Simulation summary

We ran r2SCAN+rVV10 on Cs2SnGeCl6 (R3m) and found that its calculated band gap is 1.71 eV.
We ran HSE06 on K4Li3Be3(BF4)F12 (Cc) and found that its calculated band gap is 9.07 eV.
We ran HSE06 with spin-orbit coupling on CuGaSi2As4 (#82) and found that its calculated band gap is 1.09 eV.
We ran r2SCAN on KSrSb (#62) and found that its calculated band gap is 1.93 eV.
When LiGaH4 (#82) is calculated with r2SCAN, the calculated band gap is 5.35 eV.
When CsBrF4 (#71) is calculated with HSE06, the calculated band gap is 5.08 eV.
When KCaI2Br (#63) is calculated with DD-RSH-CAM with spin-orbit coupling, the calculated band gap is 5.93 eV.
We ran r2SCAN on PdPtS2 (#84) and found that its calculated band gap is 0.15 eV.
We ran r2SCAN on LiPd3H2 (Cmmm) and found that its calculated band gap is 0.00 eV.
When ZnGeN2 (#26) is calculated with HSE06, the calculated band gap is 2.73 eV. In experiments on ZnGeN2 (Pna21), the band gap is 3.4 eV (photoluminescence).
We ran r2SCAN on Li2PbO3 (#15) and found that its calculated band gap is 1.59 eV.
When PbO (#129) is calculated with HSE06, the calculated band gap is 2.59 eV. When PbO (P4/nmm) is measured, the band gap is 1.92 eV (α-PbO litharge, tetragonal).
When SbF3 (#41) is calculated with an optimally tuned hybrid with spin-orbit coupling, the calculated band gap is 7.92 eV. Measurements on SbF3 (Ama2) find an optical gap of 4.3 eV (UV-vis-NIR absorption edge).
We ran HSE06 on RbNa2Au3Bi2 (R-3m) and found that its calculated band gap is 0.28 eV.
We ran G0W0 with spin-orbit coupling on Ca3SbAs (R-3) and found that its calculated band gap is 2.14 eV.
We ran HSE06 on Lu(NO2)Cl2 (Amm2) and found that its calculated band gap is 4.20 eV.